Computed values

crystal; symmetry; method; formation energy [eV per atom]; measured
KSrBiF6; P-6; HSE06; -3.10; -
SbAsP2Se6; P1; vdW-DF-cx; -0.08; -
Pd2OF2; C2/c; r2SCAN; -1.06; -
Ca3CrN3; Cmcm; r2SCAN; -1.09; -
CsLi2BS3; Pmmn; r2SCAN; -1.19; -
CeNi2Si2; I4/mmm; r2SCAN; -0.81; -
magnesium chloride fluoride; P213; r2SCAN; -2.89; -
Li2VOF4; Cmcm; r²SCAN+U; -3.01; -
half-Heusler ZrPtSn; -; r2SCAN; -1.15; -
Mg2Cu2ZnSi; Cmcm; r2SCAN; -0.20; -
NaFeGaF6; P42nm; r2SCAN; -2.77; -
Ba2AgTeO6; I4/m; r2SCAN; -1.88; -
Pb2MoO5; P4mm; r2SCAN; -1.70; Pb2MoO5 (C2/m): formation enthalpy -1274 kJ/mol (298.15 K, solution calorimetry)
chromium disulfide; Pa-3; PBE; -0.51; -
RbCoF4; P4/mmm; r2SCAN; -2.52; -
NdAlSi; I41md; PBE; -0.67; -
Li2ZnO2; Fdd2; HSE06; -1.73; -
LaTeBr; Pnma; r²SCAN+D4; -2.08; -
NaHgSb; P4/nmm; r2SCAN; -0.27; -
K6Ni2Sn5As7; P3m1; r2SCAN; -0.45; -
Sr3CuRu2O9; C2/c; HSE06; -1.82; -
FeTiRuO6; P21; r²SCAN+U; -2.01; -
Be2N; Fm-3m; PBE; 0.18; -
Cs2Pt3S4; Fmmm; PBE; -0.77; -
NaAgMoO4; Imma; r2SCAN; -1.78; -
NaAg4F5; R-3m; r2SCAN; -1.52; -
NiF3; Fm-3m; r²SCAN+U; -1.77; -
CaBe5N4; I-4; PBE; -0.97; -
tungsten carbide; Fm-3m; PBE; 0.30; WC (hexagonal, P-6m2): formation enthalpy -9.1 kcal/mol
lutetium oxychloride; R-3m; rev-vdW-DF2; -3.23; formation enthalpy -976.9 kJ/mol (powder, average of published experimental values)
Sc3Te; Pm-3n; PBE; -0.42; -
RaAg2SnTe4; C2221; r²SCAN+rVV10; -0.62; -